Simulation summary

When TiPO4 (space group I41/amd) is calculated with r2SCAN meta-GGA, the energy of formation is -2.75 eV/atom. When ordered Cs$_{2}$SnI$_{3.5}$Br$_{2.5}$ (space group Pm, no. 6) is calculated with r2SCAN+rVV10, the energy of formation is -1.23 eV/atom. When Cd3AsBr3 (space group P-4m2) is calculated with r2SCAN meta-GGA, the volume is 31.2 Å³/atom. We ran r2SCAN meta-GGA on KCuF5 (space group P4/nmm) and found that its energy of formation is -1.81 eV/atom. When RhAgTe$_{4}$ (space group P2$_{1}$/c, no. 14) is calculated with r2SCAN meta-GGA, the energy of formation is -0.26 eV/atom. We ran r2SCAN meta-GGA on CuScSi (space group P$\bar{6}$2m, no. 189) and found that its energy of formation is -0.70 eV/atom. We ran r2SCAN+U on Fe$_{3}$Li$_{5}$F$_{12}$ (space group P1, no. 1) and found that its volume is 10.1 Å³/atom. When Ca2BeN2 (space group I4/mmm) is calculated with r2SCAN+rVV10, the net moment is 0.00 μB/atom. We ran the Hubbard-I limit (on PBEsol, with multiplets scaled as the lanthanides' are) on Fe$_{2}$USiC (space group Cmcm, no. 63) and found that its f ion's valence in the Hubbard-I limit is 4 and its energy to bring an electron from the filled bands into the f shell, in the Hubbard-I limit is 0.9 eV. When LiNiI3 (space group P6322) is calculated with r2SCAN+rVV10, the lead of parallel spins with both orders on one structure is -18.1 meV per magnetic atom, the change of the lead of parallel spins for each 1% more volume is 1.36 meV per magnetic atom, the excess volume of parallel spins over the opposed order is 0.66 %, the size of the moments with parallel spins over that in the opposed order is 1.01, the share of the antiparallel order's lead that 1% more volume takes away is 7.5 % and the lead of the antiparallel order, with both orders on one structure is 18 meV per magnetic atom. When Sn$_{5}$Ca$_{6}$Si$_{7}$O$_{30}$ (space group P$\bar{1}$, no. 2) is calculated with r2SCANh, the theoretical band gap is 5.23 eV. We ran r2SCAN+U on MnVF4 (space group P2) and found that its density is 4.01 g/cm³. When elpasolite CrNaK$_{2}$F$_{6}$ is calculated with HSE06 hybrid DFT, the theoretical least direct gap is 5.99 eV. We ran r2SCAN meta-GGA on UCrSrCsO$_{6}$ (space group F$\bar{4}$3m, no. 216) and found that its net moment is 0.00 μB/atom. We ran HSE06 hybrid DFT on FeSbS (space group P21/c) and found that its theoretical band gap is 1.35 eV. Measurements on VBaS3 (Cmc21) find a volume of 21.73 Å³/atom (diffraction). When orthorhombic VBaS$_{3}$ is calculated with HSE06+D3, the volume is 21.5 Å³/atom.